Simulation summary

Crystal, Symmetry, System, experiment, Functional, Remark, Result
PtPdSe4, "P2/m, monoclinic", "neutral H interstitial (H(i)), supercell of 24 atoms", -, optB88-vdW, -, density of states within about 0.4 eV of the Fermi level 0.381 states/eV per atom
In2SeS, "R3m, rhombohedral", "isolated sheet, 1L", -, r2SCAN+D4, doubtful, electron affinity 4.4 eV
MnTe, Cmcm, -, "MnTe (NiAs type, P63/mmc): ordered moment = 5 μB (for Mn)", HSE06 hybrid DFT, -, largest spin moment on one atom 4.324 μB
SiGe3, P-4m2, -, -, DFT (PBEsol), -, bulk modulus 75 GPa
Si3As4, "P-43m, cubic", "neutral H interstitial (H(i)), Si-rich limit, 28-atom supercell", -, DFT (PBE), doubtful: it includes the strain energy of another functional's geometry, formation energy 1.5 eV
ZrSeTe, P3m1, -, -, r2SCAN meta-GGA, -, density of states within about 0.2 eV of the Fermi level 0.184 states/eV per atom; mean Fermi velocity 3.994 10⁵ m/s
NbSi2, "P3112, trigonal", "vanadium atom occupying a Nb lattice site, site fraction 1/9", -, DFT (PBEsol), -, substitution energy 0.5 eV
Hf4TiC5, "C2/m, monoclinic", -, -, DFT (PBEsol), -, lattice constant a 10.69 Å; lattice constant b 3.230 Å; lattice constant c 7.897 Å; density 11.49 g/cm³; mean distance to the nearest neighbour 2.255 Å; β of the conventional cell 119.5 °
AlGa7Te4Se4, -, isolated sheet, -, MACE-MPA-0+D3(BJ) (machine-learned potential), doubtful: the cell and its end members may not have kept one structure, energy of mixing from Ga2TeSe and Al2TeSe as such sheets -13.21 meV/atom
MnBi, "P63/mmc, hexagonal", "(10-10) facet, film thickness 11.2 Å", -, DFT (PBEsol), -, density of states within about 0.2 eV of the Fermi level 0.518 states/eV per atom; spin polarisation near the Fermi level -4.91 %; largest spin moment on one atom 3.585 μB
Hf2TaS2Se4, "Cm, monoclinic", -, -, PBE+D3(BJ), -, lattice constant a 18.58 Å; lattice constant b 3.569 Å; lattice constant c 6.022 Å; density 7.634 g/cm³; mean distance to the nearest neighbour 2.567 Å; β of the conventional cell 90.44 °
MnCoF4, "Cmm2, orthorhombic", -, -, LDA+U, -, largest spin moment on one atom 4.637 μB
In5Sb4Bi, "Imm2, orthorhombic", "(100) facet, film thickness 4.7 Å", -, AM05, -, ionization energy 4.6 eV
RuCoSi2, "P21, monoclinic", "(100) facet, film thickness 13.8 Å", -, DFT-LDA, -, density of states within about 0.2 eV of the Fermi level 0.593 states/eV per atom; spin polarisation near the Fermi level -7.09 %; largest spin moment on one atom 0.456 μB
La5Y3O8H8, P-4m2, -, -, MACE-MPA-0 (machine-learned potential), -, transverse speed of sound in a polycrystal 3.267 km/s; elastic Debye temperature 445.1 K
Li7Pb2, Cmmm, "neutral Li vacancy (site 1 of 6), 36-atom cell", -, DFT (PBE), -, density of states within about 0.4 eV of the Fermi level 0.212 states/eV per atom
AlN, "Fm-3m, cubic", "(001) facet, film thickness 10.1 Å", -, r2SCAN meta-GGA, -, surface energy 1.6 J/m2
TaWGe2Si2, Cm, -, -, LAK, doubtful: it includes the strain energy of another functional's geometry, formation energy -0.1 eV/atom
Cs2SnBr2I4, Imm2, "(110) surface, 13.2 Å film", "Cs2SnBr2I4 (alloy, Fm-3m): optical gap = 1.4 eV (film, UV-vis-NIR absorption edge)", HSE06@PBE, -, calculated band gap 1.3 eV
TiSi, -, "slab model of the (010) surface, ~8 Å thick, outermost Ti replaced by Ta", -, DFT (PBE), -, work function 3.9 eV
W2S3Te, "P3m1, trigonal", "neutral W monovacancy (V(W)) (next to 6 S), vs. pure elements, 24 atoms/cell", -, SevenNet-l3i5 (machine-learned potential), doubtful: it includes the strain energy of another functional's geometry, formation energy 4.0 eV
W2GeSi3, "Cmmm, orthorhombic", "(010) facet, film thickness 11.9 Å", -, SevenNet-0 (machine-learned potential), -, surface energy 0.8 J/m2
NiAgCu2, "P-3m1, trigonal", "(10-10) facet, film thickness 6.9 Å", -, DFT-LDA, -, calculated band gap 0.0 eV
InGaSe2, P63mc, "sheet, 2 layers", -, DFT-LDA, -, calculated smallest direct gap 0.971 eV